We ran PBEsol on HfZrSnO6 (I4mm) and found that its volume is 10.8 Å³/atom. When O (C2/m) (external pressure of 4.5 GPa) is calculated with r2SCAN+D3(BJ), the volume is 9.7 Å³/atom. We ran PET-OMAD-S (machine-learned potential) on BaMg2Au2 (I4/mmm) (uniaxial strain ε = +1.5% along [001]) and found that its volume is 24.6 Å³/atom. We ran HSE06 on MgLiCuSnSTe3 (P1) and found that its volume is 28.5 Å³/atom. When RuPd3Ir2Si3 (Cm) is calculated with PBEsol, the volume is 13.9 Å³/atom. When Ga4BP5 (R3m) (external pressure of 3 GPa) is calculated with PET-OMat-S (machine-learned potential), the volume is 18.3 Å³/atom. We ran PBEsol on PbZrO3 (Amm2) and found that its volume is 14.5 Å³/atom. Experiment gives PbZrO3 (Amm2) a volume of 14.36 Å³/atom (diffraction). When ordered Ba0.5Sr0.5O (P-6m2) (uniaxial strain ε = +2% along [11-20]) is calculated with PET-MAD-S 1.6 (machine-learned potential), the volume is 18.9 Å³/atom.